tetragonal WCr$_{3}$Sb$_{8}$ (P422, #89), -3.6% (110) biaxial strain / r2SCAN (remark: without LO-TO splitting) / highest phonon wavenumber at q = 0 (without LO–TO splitting): 238 cm^-1
tetragonal Al$_{3}$LaMg$_{4}$ (P4/mmm, #123) / PBEsol (remark: without LO-TO splitting) / highest phonon wavenumber at q = 0 (without LO–TO splitting): 399 cm^-1
rhombohedral Al$_{4}$CuIr (R$\bar{3}$m, #166) / HSE06 (remark: without LO-TO splitting) / highest phonon wavenumber at q = 0 (without LO–TO splitting): 322 cm^-1
tetragonal Ca$_{2}$NaSbO (P4/mmm, #123) / MACE-MPA-0+D3(BJ) (machine-learned potential) (remark: without LO-TO splitting) / highest phonon wavenumber at q = 0 (without LO–TO splitting): 341 cm^-1
Ni$_{2}$SiO$_{4}$ spinel, +3% (111) biaxial strain / r2SCAN (remark: without LO-TO splitting) / highest phonon wavenumber at q = 0 (without LO–TO splitting): 814 cm^-1 [lab value: unstrained Ni2SiO4 (Fd-3m): highest zone-centre phonon = 848 cm⁻¹ (Raman)]
tetragonal PNO (P$\bar{4}$, #81) / PBEsol (remark: without LO-TO splitting) / highest phonon wavenumber at q = 0 (without LO–TO splitting): 1257 cm^-1
hexagonal ScKO$_{2}$ (P6$_{3}$/mmc, #194) / r2SCAN (remark: without LO-TO splitting) / highest phonon wavenumber at q = 0 (without LO–TO splitting): 614 cm^-1
monoclinic MoMgSe$_{4}$ (P2/c, #13) / r2SCAN (remark: without LO-TO splitting) / highest phonon wavenumber at q = 0 (without LO–TO splitting): 278 cm^-1
trigonal SnGeCO$_{6}$ (P312, #149) / MACE-MPA-0+D3(BJ) (machine-learned potential) (remark: without LO-TO splitting) / highest phonon wavenumber at q = 0 (without LO–TO splitting): 775 cm^-1
orthorhombic Au$_{2}$RbPS$_{4}$ (I222, #23) / HISS+SOC (remark: without LO-TO splitting) / highest phonon wavenumber at q = 0 (without LO–TO splitting): 570 cm^-1
orthorhombic ScLu$_{3}$Se$_{3}$O$_{4}$ (Amm2, #38) / SevenNet-l3i5 (machine-learned potential) (remark: without LO-TO splitting) / highest phonon wavenumber at q = 0 (without LO–TO splitting): 499 cm^-1
rhombohedral SnMgSe$_{3}$ (R$\bar{3}$, #148) / PET-OMat-S (machine-learned potential) (remark: without LO-TO splitting) / highest phonon wavenumber at q = 0 (without LO–TO splitting): 233 cm^-1
ScSnTe (P4/nmm) / r2SCAN (remark: without LO-TO splitting) / highest phonon wavenumber at q = 0 (without LO–TO splitting): 186 cm^-1
tetragonal In$_{3}$Zr (I4/mmm, #139) / LDA (remark: without LO-TO splitting) / highest phonon wavenumber at q = 0 (without LO–TO splitting): 191 cm^-1
monoclinic Hg$_{2}$Cd$_{4}$Se$_{4}$TeS (Cm, #8) / PBEsol (remark: without LO-TO splitting) / highest phonon wavenumber at q = 0 (without LO–TO splitting): 254 cm^-1
cubic Laves phase Co$_{2}$La / PBEsol (remark: without LO-TO splitting) / highest phonon wavenumber at q = 0 (without LO–TO splitting): 222 cm^-1
AlBr2 (C2/m), on the lattice of GaBr2 / LDA (remark: doubtful: it relaxed to a cell whose proportions differ from the given one's by over 8%; without LO-TO splitting) / highest phonon wavenumber at q = 0 (without LO–TO splitting): 474 cm^-1
orthorhombic Li$_{5}$KH$_{4}$At$_{2}$ (C222, #21) / PET-MAD-S 1.6 (machine-learned potential) (remark: without LO-TO splitting) / highest phonon wavenumber at q = 0 (without LO–TO splitting): 926 cm^-1
trigonal VTiZr$_{2}$N$_{4}$ (P3m1, #156) / PET-OMat-S (machine-learned potential) (remark: without LO-TO splitting) / highest phonon wavenumber at q = 0 (without LO–TO splitting): 672 cm^-1
Cs3Rb5S4 (Pm) / PBEsol (remark: without LO-TO splitting) / highest phonon wavenumber at q = 0 (without LO–TO splitting): 185 cm^-1
hexagonal MoN$_{2}$ (P6$_{3}$/mmc, #194), uniaxial strain ∥ [11$\bar{2}$0]: -1.2% / r2SCAN (remark: without LO-TO splitting) / highest phonon wavenumber at q = 0 (without LO–TO splitting): 1131 cm^-1
trigonal ZnLiRbF$_{6}$ (P312, #149), uniaxial strain ∥ [0001]: -0.75% / LDA (remark: without LO-TO splitting) / highest phonon wavenumber at q = 0 (without LO–TO splitting): 505 cm^-1
open-framework Si (Si24) (Cmcm, #63), +0.5% (010) biaxial strain / LDA (remark: without LO-TO splitting) / highest phonon wavenumber at q = 0 (without LO–TO splitting): 529 cm^-1 [lab value: unstrained Si (Fd-3m): highest zone-centre phonon = 520 cm⁻¹ (Raman scattering)]
tetragonal Zn$_{2}$CdMgTe$_{4}$ (P$\bar{4}$2m, #111) / PBEsol (remark: without LO-TO splitting) / highest phonon wavenumber at q = 0 (without LO–TO splitting): 265 cm^-1